Na-Au-Zn-Sn compound NaAuZn2Sn (I4mm, tetragonal) by r2SCAN+SOC -> E_f -0.2 eV per atom
CaB2HfO6 (R-3c, rhombohedral), -2.4% biaxial strain in the (0001) plane by r2SCAN+SOC -> elastic strain energy 10.90 meV/atom, half-trace of the in-plane stress tensor (compression negative) -6.500 GPa
Y-Rh-Al compound YRh3Al2 (P6/mmm, hexagonal) by HSE06 -> volume per atom 17 Å³ per atom
Cu2CdVS2Se2 (Fmm2, orthorhombic) by HISS (remark: doubtful) -> computed bandgap energy 1.1 eV
SrFeN (P4/nmm) by HSE12s -> total magnetic moment per atom 1.2 Bohr magnetons per atom
CdSnSSe (P-6m2, hexagonal) by mBEEF -> volume per atom 24 Å³ per atom
cesium lithium zinc oxide (CsLiZnO2) (P3m1, trigonal) by PBEsol (remark: without LO-TO splitting) -> highest phonon wavenumber at q = 0 (without LO–TO splitting) 544 cm^-1
rubidium sodium hydride (RbNa2H3) (Immm, orthorhombic), +1.5% uniaxial strain along [001] by PBEsol -> volume per atom 18 Å³ per atom
laitakarite (Bi4Se3) by r2SCAN+D3(BJ) -> volume per atom 31 Å³ per atom [experiment: volume 30.08 Å³/atom (diffraction)]
magnesium zinc chloride (MgZn2Cl6) (C2/m, monoclinic) by LDA -> volume per atom 20 Å³ per atom
ordered PtSe0.5S1.5 (P-3m1, trigonal) by optB88-vdW (remark: doubtful: it includes the strain energy of another functional's geometry) -> enthalpy of mixing ΔH_mix from the P-3m1 end members PtS2 and PtSe2 3.127 meV/atom
cesium yttrium mercury fluoride (CsYHgF6) (P312, trigonal), +2% uniaxial strain along [0001], other dimensions held by GLLB-SC -> computed E_g (direct) 6.614 eV
strontium gold phosphide (SrAuP) (P-6m2, hexagonal) by SevenNet-l3i5 (machine-learned potential) -> volume per atom 24 Å³ per atom
sodium beryllium arsenide (NaBe4As3) (P4/mmm, tetragonal) by HSE06 -> computed E_g (direct) 1.626 eV
titanium tungsten vanadium carbide (TiWVC3) (P3m1, trigonal) by SevenNet-l3i5 (machine-learned potential) -> Voigt–Reuss–Hill shear modulus 135.8 GPa, VRH Young's modulus 356.7 GPa, second-order elastic constant C11 489.1 GPa, second-order elastic constant C12 219.0 GPa, second-order elastic constant C13 246.8 GPa, second-order elastic constant C33 464.4 GPa
Hf-Mn-Ir compound Hf2Mn3Ir (R-3m, rhombohedral), -2% biaxial strain in the (11-20) plane by optPBE-vdW (remark: not the ground state; doubtful) -> elastic strain energy 13.24 meV/atom, half-trace of the in-plane stress tensor (compression negative) -7.191 GPa